Simulation summary

Task: estimate the DFT-LDA result for Ti$_3$Se$_4$ in #176 (remark: doubtful: the average over energy may be far from the value at the Fermi level itself, and can even change the other way).
Answer: DOS near E$_F$ (about ±0.4 eV) 0.628 states/eV per atom

Task: estimate the DFT (r2SCAN) result for a neutral O interstitial in Sr2PdAg in P21/m (32-atom cell).
Answer: DOS near E$_F$ (about ±0.4 eV) 0.405 states/eV per atom

Task: estimate the r2SCAN-L result for Ru substituting for Co (next to 1 Cu, 1 In and 6 Sb) in In3Cu2Co2Sb3 in P3m1 (1 in 6).
Answer: DOS near E$_F$ (about ±0.4 eV) 0.470 states/eV per atom

Q: What does DFT-LDA give for Sc$_3$Au$_2$Cu in #164?
A: The DOS near E$_F$ (about ±0.4 eV) is 0.867 states/eV per atom.

Q: What does DFT (r2SCAN) give for a neutral missing Au atom (V$_\text{Au}$) (site 3 of 3) in Ba$_2$Au$_4$Ga$_3$Sn in #115 (supercell size: 30 atoms)?
A: The DOS near E$_F$ (about ±0.4 eV) is 0.483 states/eV per atom.

Task: estimate the HISS result for SrPt$_2$Zn$_4$ in #136.
Answer: DOS near E$_F$ (about ±0.4 eV) 0.220 states/eV per atom

Q: What does DFT-LDA give for Pb replacing In (Pb$_\text{In}$) (6-fold site) in Pd$_2$In$_3$ in #164 (on 1 of 18 sublattice sites)?
A: The DOS near E$_F$ (about ±0.4 eV) is 0.304 states/eV per atom.

Q: What does hybrid DFT (HSE06) give for RhAl3 in P42/mnm?
A: The DOS near E$_F$ (about ±0.4 eV) is 0.156 states/eV per atom.

Q: What does DFT (PBEsol) give for Ag substituting for Pd (7-fold site) in Sr3PtPd8 in C2/m (1 in 24)?
A: The DOS near E$_F$ (about ±0.4 eV) is 0.619 states/eV per atom.

Q: What does DFT (PBEsol) give for Al replacing Co (Al$_\text{Co}$) in CoNi$_3$Ge$_2$Si$_2$ in #38 (on 1 of 4 sublattice sites)?
A: The DOS near E$_F$ (about ±0.4 eV) is 0.337 states/eV per atom.

Task: estimate the optB88-vdW result for Br replacing Se (Br$_\text{Se}$) (site 1 of 3) in TaW$_3$S$_2$Se$_6$ in #25 (on 1 of 12 sublattice sites).
Answer: DOS near E$_F$ (about ±0.4 eV) 0.258 states/eV per atom

Task: estimate the DFT-LDA result for I replacing S (I$_\text{S}$) (site 3 of 4) in TiMoS$_2$Se$_2$ in #6 (with 25% iodine).
Answer: DOS near E$_F$ (about ±0.4 eV) 0.592 states/eV per atom

Task: estimate the DFT-LDA result for neutral He in an interstitial position (He$_\text{i}$) in Ta$_2$NbMoB$_4$ in #38 (supercell size: 24 atoms).
Answer: DOS near E$_F$ (about ±0.4 eV) 0.357 states/eV per atom

Task: estimate the MGGAC result for Au replacing Cu (Au$_\text{Cu}$) (5-fold site) in Sr$_2$MgCu$_3$As$_4$ in #21 (on 1 of 9 sublattice sites).
Answer: DOS near E$_F$ (about ±0.4 eV) 0.124 states/eV per atom

Q: What does r2SCAN+SOC give for Ta$_2$VRu$_5$ in #55?
A: The DOS near E$_F$ (about ±0.4 eV) is 0.498 states/eV per atom.

Task: estimate the DFT (r2SCAN) result for RbWCl$_6$ in #166 (remark: doubtful: the cells may be in different spin or electronic states, so their differences needn't come from the stated change).
Answer: DOS near E$_F$ (about ±0.4 eV) 0.891 states/eV per atom

Q: What does optB86b-vdW give for full-Heusler Co$_2$FeAl?
A: The DOS near E$_F$ (about ±0.4 eV) is 0.509 states/eV per atom, the electron spin polarization in an energy window around E$_F$ is -16.34 % and the maximum local spin moment is 2.678 μB.
Experiment gives CoFe0.5Al0.5 (Pm-3m) an ordered moment of 2.68 μB (film, 10 nm, for Fe, 300 K, XMCD sum rules).

Task: estimate the MVS result for Ge replacing Sb (Ge$_\text{Sb}$) (next to 3 Ag) in Ba$_2$AgAuSb$_2$ in #187 (on 1 of 8 sublattice sites).
Answer: DOS near E$_F$ (about ±0.4 eV) 0.194 states/eV per atom

Q: What does SOGGA give for Cu substituting for Co in TiNbMoCo in F-43m (1 in 8)?
A: The DOS near E$_F$ (about ±0.4 eV) is 0.741 states/eV per atom, the electron spin polarization in an energy window around E$_F$ is 3.14 % and the maximum local spin moment is 0.166 μB.

Q: What does HSEsol give for a neutral Pd antisite on the Pt site (Pd$_\text{Pt}$) in PtPd$_4$Cu$_3$ in #51 (supercell size: 32 atoms)?
A: The DOS near E$_F$ (about ±0.4 eV) is 0.459 states/eV per atom.

Q: What does N12 give for Co replacing Ge (Co$_\text{Ge}$) in A15 Mo$_3$Ge (with 25% cobalt)?
A: The DOS near E$_F$ (about ±0.4 eV) is 0.727 states/eV per atom, the electron spin polarization in an energy window around E$_F$ is -9.45 %, the M$_{tot}$ per cell is 0.677 μB and the maximum local spin moment is 0.597 μB.

Q: What does r2SCAN+rVV10 give for Sc$_2$NO in #15?
A: The DOS near E$_F$ (about ±0.4 eV) is 0.257 states/eV per atom.

Q: What does hybrid DFT (HSE06) give for Zr$_3$SiGe$_2$ in #15?
A: The DOS near E$_F$ (about ±0.4 eV) is 0.276 states/eV per atom.

Q: What does HSE06+D3(BJ) give for a neutral missing S atom (V$_\text{S}$) (site 1 of 7) in Nb$_2$W$_2$S$_7$Te in #1 (supercell size: 24 atoms)?
A: The DOS near E$_F$ (about ±0.4 eV) is 0.230 states/eV per atom.